DFT (PBE) run on ZrTi2O in Cmmm finished: cell volume per atom = 15.2 Å³ per atom; vs experimental value: volume = 15.04 Å³/atom (diffraction)
DFT (PBE) run on K2PtSi2 in P-3m1 finished: cell volume per atom = 37.9 Å³ per atom
DFT (r2SCAN) run on Ba3Mn2O8 in R-3m finished: cell volume per atom = 15.6 Å³ per atom; vs experimental value: volume = 15.53 Å³/atom (295 K, diffraction)
SevenNet-l3i5 (machine-learned potential) run on LiVF4 in I41md, +1.2% biaxial strain in the (100) plane finished: cell volume per atom = 11.7 Å³ per atom